Calculated properties

DFT (PBEsol) run on full-Heusler GaCo2Fe, -0.8% biaxial strain in the (001) plane finished: volume = 11.1 Å³/atom; vs lab value: unstrained GaCo2Fe (Fm-3m): volume = 11.80 Å³/atom (diffraction)
DFT (PBEsol) run on Al5CuCo4 [R-3m, no. 166], +3% biaxial strain in the (0001) plane finished: volume = 12.1 Å³/atom
PET-MAD-S 1.6 (machine-learned potential) run on Sr4AuZn3 [Pmm2], -3% biaxial strain in the (001) plane finished: volume = 30.4 Å³/atom
MACE-MPA-0 (machine-learned potential) run on Sc2NiIn8 [P4/mmm] finished: volume = 22.4 Å³/atom
SOGGA11 run on HfAg3NaO4 [P-43m, no. 215] finished: volume = 22.3 Å³/atom
DFT (PBEsol) run on Nb4TaN5 [R-3m, no. 166], at 6 GPa finished: volume = 10.3 Å³/atom
r²SCAN+D3(BJ) run on H3PS4 [Cm] finished: volume = 19.9 Å³/atom
DFT (r2SCAN) run on Pb4SSeTe2 [P4/mmm] finished: volume = 31.7 Å³/atom
EAM (force field) run on Mo4W5 [C2/m] finished: volume = 15.9 Å³/atom
PET-MAD-S 1.6 (machine-learned potential) run on Al3Ru4Nb [Cmmm, no. 65] finished: volume = 14.0 Å³/atom
LAK run on Ge2SnS3 [P-3m1, no. 164] finished: volume = 22.7 Å³/atom
DFT (r2SCAN) run on VTaTi2N2 [P4mm, no. 99] finished: volume = 11.9 Å³/atom
DFT (r2SCAN) run on CoPtNi2Si4 [I4mm], +2.4% biaxial strain in the (001) plane finished: volume = 12.3 Å³/atom
rev-vdW-DF2 run on SeO3 [Cmcm, no. 63] finished: volume = 19.4 Å³/atom; vs lab value: SeO3 (P-421c): volume = 15.32 Å³/atom (diffraction)
DFT (r2SCAN) run on rutile-type TaO2, -3.6% biaxial strain in the (110) plane finished: volume = 11.1 Å³/atom; vs lab value: unstrained TaO2 (I41/a): volume = 11.31 Å³/atom (diffraction)
r²SCAN-L run on AlPd6Te [P4/mmm] finished: volume = 15.9 Å³/atom